Computed values

Calculations on HfTiCN in P4/mmm, No. 123 ((001) plane strained biaxially by +2.25%) with MACE-MPA-0 (machine-learned potential) yield an atomic volume of 11.4 Å^3/atom.
Calculations on rutile VO₂ in P4₂/mnm, No. 136 (under uniaxial strain of -1.5% in the [001] direction, other dimensions fixed) with DFT (PBEsol) yield an average DOS within approximately ±0.2 eV of the Fermi level of 0.517 states/eV per atom, a spin polarisation in the vicinity of the Fermi level of 69.45 %, a maximum atom-resolved spin moment of 0.968 μ_B, a strain energy of 3.265 meV atom⁻¹ and an applied uniaxial stress (σ > 0 for tension) of -6.549 GPa.
Calculations on cubic elpasolite CrKRb₂F₆ with PBE+U yield an atomic volume of 18.2 Å^3/atom. Experiment gives it a volume of 17.14 Å³/atom (diffraction).
With DFT (PBEsol), we obtain for PbPtMg₂ in P6₃/mmc, No. 194 an atomic volume of 20.4 Å^3/atom.
Calculations on In₂YLaO₆ in P3m1, No. 156 (at 6 GPa) with mBJ yield a directionally averaged hole effective mass (harmonic mean) of 4.227 m_e.
With r2SCAN+SOC, we obtain for W₃Nb₂S₅Se₅ in Cm, No. 8 (remark: doubtful: it includes the strain energy of another functional's geometry) an E_form of -0.87 eV atom⁻¹.
With DFT (PBE), we obtain for rhombohedral TiBaO₃ in R3m, No. 160 (at 15 GPa) a theoretical band gap of 1.89 eV. In experiments on TiBaO3 (perovskite, P4mm) at ambient pressure, the band gap is 3.3 eV (approximate).
Calculations on Ag₃Au in Cmmm, No. 65 ([010], [100] shear strain component = +3.6%) with DFT (r2SCAN) yield a theoretical band gap of 0.00 eV.
Calculations on SnS in F-43m with DFT-LDA yield an E_form of -0.11 eV atom⁻¹. Experimentally, SnS (Pnma) has a formation enthalpy of -100 kJ/mol (298 K).
With revTPSS, we obtain for a 2D sheet of ordered SiAs₀.₅P₀.₅ (remark: doubtful) a valence band maximum below the vacuum level of 5.79 eV.
With r2SCAN+rVV10, we obtain for Pt₂TaTe₆ in C2/m, No. 12 (at 3 GPa) an average DOS within approximately ±0.2 eV of the Fermi level of 0.442 states/eV per atom.
With optB88-vdW, we obtain for B2 RhFe in Pm3̄m, No. 221 a magnetization M of 2.08 μB/atom. As measured, it has a saturation moment per atom of 1.85 μB (CsCl-type, polycrystal, 52.0 at.% Rh; high-temperature ferromagnetic phase, extrapolated to 0 K, magnetization).